FeSi-type RuSi [P213] by QSGW with the vertex → vertex-corrected QSGW band gap 0.36 eV, lowest direct QP bandgap (QSGW incl. vertex correction) 0.48 eV; vs expt.: band gap 0.31 eV (activated resistivity)
Cs3Au [C2/m, no. 12] by optB86b-vdW → exfoliation energy (E_exf) 12.2 meV/Å², IP of the freestanding monolayer 2.26 eV, total magnetic moment per area of an isolated single layer 0 μB per nm², calculated bulk-to-monolayer band-gap widening 0.00 eV, ΔE_vac across an isolated layer 0.00 eV
MgPd4H4 [I4/m, no. 87] by r2SCAN → net magnetization 0.00 Bohr magnetons per atom
Au2RhIn [P4/mmm, no. 123] by r2SCAN → volume 17.2 Å^3/atom
Ag2ZnGeTe4 [I-4] by r2SCAN → net magnetization 0.00 Bohr magnetons per atom
ScAl3N4 [Cm, no. 8] by r2SCAN → net magnetization 0.00 Bohr magnetons per atom
zircon-type YAsO4 [I41/amd] by r2SCAN → enthalpy of formation -2.62 eV per atom
CsSnS3 [P-1, no. 2] by r2SCAN+rVV10 → net magnetization 0.00 Bohr magnetons per atom
MnCo4Al3 [Pmmm, no. 47] by r2SCAN → B_0 172 GPa
Fe13Ge3 [Pm-3m, no. 221] by r2SCAN+DMFT at 600 K with a fixed double counting → DMFT magnetic-ion character of the band-edge states (lesser of the two edge values, 0 if there is no gap or a broad band defines it) 0.00 %
Ba3In2O6 [I4/mmm, no. 139], light: lamp, lifetime: 1, gap: HSE06, bands: semilocal, shift: 0.14 by a photovoltaic cell's simulation (drift-diffusion from r2SCAN and HSE06, with an input set by hand) (remark: with an input set by hand) → PV cell efficiency (lamp illumination) 0.38 %, V_oc under lamp light 1.08 V, short-circuit current per unit incident power under lamp illumination 4 mA/W, PV cell fill factor in lamplight 81 %
MgBe2N2 [P-3m1, no. 164] by diffusion Monte Carlo on cohesion (with LDA's fixed nodes) → cohesive energy E_coh from diffusion quantum Monte Carlo 4.792 eV per atom